PBEsol predicts that LuLiO2 in No. 194 has a formation energy per atom of -2.87 eV/atom.
HSE06 gives Y5Mg in No. 187 a min. optical phonon freq. at Γ (imag. as negative) of 36.09 cm^-1.
PBEsol predicts that FePtF6 in R-3 (on the lattice of CuPtF6) has a min. optical phonon freq. at Γ (imag. as negative) of 133.9 cm^-1.
HISS gives Sn6Si3Ge in No. 160 a harmonic mean of the directional hole effective masses of 0.119 m0 and a mixing energy relative to Sn3Ge2 and Sn3Si2 in the R3m structure of 4.876 meV/atom.
PBEsol predicts that beta-Nb2C has a formation energy per atom of -0.56 eV/atom. Measurements on Nb2C (phase not stated) find a formation enthalpy of -45.4 kcal/mol (298 K).
LDA predicts that ScInN2 in No. 160 (remark: doubtful: it includes the strain energy of another functional's geometry) has a formation energy per atom of -1.09 eV/atom.
r2SCAN predicts that Ti2Ge in No. 139 has a crystal density of 5.873 g/cm³, a mean NN distance of 2.731 angstrom, a lattice parameter a of 3.325 angstrom, a length of lattice vector c of 8.610 angstrom and an avg. NN distance at the Ge site (12 neighbors) of 2.861 angstrom.
r²SCAN+D3(BJ)-ATM gives SrCaYAgSe4 in No. 10 a m_e* of 0.45 m0.
SOGGA gives Ge3PbC4 in Pm a mean density of states in a window of roughly ±0.2 eV centred on E_F of 0.217 states/eV per atom.
vdW-DF2 gives NbWCN in I41md a cell volume per atom of 11.8 Å³ per atom.
r²SCAN+rVV10 gives Ba2MnZn2Sb2O2 in No. 139 a formation energy per atom of -1.47 eV/atom.
PBEsol predicts that TaMo8 in I4/mmm (at 4.5 GPa) has a cell volume per atom of 15.3 Å³ per atom.
HSE06 predicts that Sn2PbSi in P3m1 (on the lattice of Sn2GeSi) has a mean density of states in a window of roughly ±0.2 eV centred on E_F of 0.122 states/eV per atom.
MACE-MPA-0 (machine-learned potential) gives TaNbV2C2 in No. 156 a C44 of 46.63 GPa, a Voigt-Reuss-Hill Poisson ratio ν_VRH of 0.356, a v_L (polycrystal) of 6.207 km/s, a v_t (polycrystal) of 2.933 km/s and an elastic-constant Debye temperature T_D of 422.4 K.
HSE12 predicts that MgAl2S4 in No. 111 has a calculated minimum vertical band gap of 4.548 eV. When MgAl2S4 (Pnma) is measured, the band gap is 4.14 eV (single crystal, 300 K, optical energy gap).
r²SCAN+D3(BJ) predicts that InGaAlVAs4 in Pm (+1.6% uniaxial strain along [100]) has a magnetic moment of 0.25 μ_B/atom.
HSE06 predicts that CaReF6 in No. 148 has a largest local magnetic moment (spin contribution) of 1.812 μ_B.
r2SCAN predicts that Cd2SiO4 in No. 12 has a crystal density of 6.965 g/cm³, a mean NN distance of 1.899 angstrom, a lattice parameter a of 10.33 angstrom, a b of 2.940 angstrom, a length of lattice vector c of 5.638 angstrom and a β (conventional cell) of 118.1 deg.
B1WC gives Mg2SeS in P-4m2 (3 + 3 superlattice) a calculated band-gap energy of 3.76 eV.
PBEsol gives PbCu2O2 in No. 141 (remark: doubtful) an average ε_∞ of 10.13 and a directionally averaged long-wavelength refractive index of 3.182.
BEEF-vdW gives Y2ScInN4 in No. 123 (under biaxial strain of -1.5% in the (001) plane, other dimensions fixed) a calculated band-gap energy of 0.00 eV.
SevenNet-0 (machine-learned potential) gives Ti2CAs in No. 160 (remark: without LO-TO splitting) a highest Γ-point phonon frequency of 531 cm^-1.
PBEsol predicts that ZrRh3 in No. 221 (constrained to the TiRh3 lattice) has a ρ(300 K) of 7.9 μΩ-cm.
r²SCAN+D3(BJ) predicts that HfZr2S2Se4 in No. 156 (-0.75% (0001) biaxial strain) (remark: without LO-TO splitting) has a highest Γ-point phonon frequency of 328 cm^-1.
r2SCAN predicts that Zr3Ti2NbN6 in No. 12 has a calculated band-gap energy of 0.00 eV.
r2SCAN gives Hf2Ru in P-3m1 a cell volume per atom of 18.3 Å³ per atom.
PBEsol predicts that In2Ga2PAs3 in R3m (at 2 GPa) has a cell volume per atom of 24.0 Å³ per atom.
mBJ predicts that Sc3In2AlN6 in No. 38 has a calculated minimum vertical band gap of 1.860 eV.
PBEsol predicts that Y2Se2Te in No. 71 has a harmonic mean of the directional hole effective masses of 0.299 m0, an isotropic shear modulus μ (Hill approximation) of 22.51 GPa, a Young's modulus (Voigt–Reuss–Hill average) of 57.11 GPa, a Voigt-Reuss-Hill Poisson ratio ν_VRH of 0.268 and a v_L (polycrystal) of 3.776 km/s.
LDA gives YbOCl in No. 166 a cell volume per atom of 17.2 Å³ per atom.
r2SCAN gives ZrNi4Ag in F-43m (+1.2% biaxial strain in the (001) plane) a crystal density of 9.138 g/cm³, a mean NN distance of 2.521 angstrom, a shortest Ni–neighbor distance in the first coordination shell of 2.386 angstrom, a maximum distance from Ni to its first-shell neighbors of 2.436 angstrom and an out-of-plane strain normal to (001) of -1.083 %.
r2SCAN predicts that Ta5Mn in No. 123 has a min. optical phonon freq. at Γ (imag. as negative) of 64.51 cm^-1.